Crystal, Space group, System, Method, Result, experiment
FeB-type TiSi, Pnma, -, DFT (r2SCAN), cell volume per atom 14.8 Å^3/atom, -
B2 PdCu, Pm-3m, -, DFT (PBEsol), cell volume per atom 13.0 Å^3/atom, volume 13.34 Å³/atom (diffraction)
Ga2BiSb, P-4m2, "superlattice, 4/4 stacking", DFT (r2SCAN), ρ 6.417 g/cm3; mean NN distance 2.699 Å; lattice parameter a 4.419 Å; c 24.92 Å; mean nearest-neighbour (NN) distance of antimony for a coordination number of 4 2.675 Å; mean nearest-neighbour (NN) distance of bismuth for a coordination number of 4 2.732 Å, -
LaFe2Sn2, I4/mmm, -, PBEsol+DMFT, largest long-lived d-shell local moment in the paramagnetic state 2.290 μ_B; maximum instantaneous local moment of a d shell 2.586 μ_B, -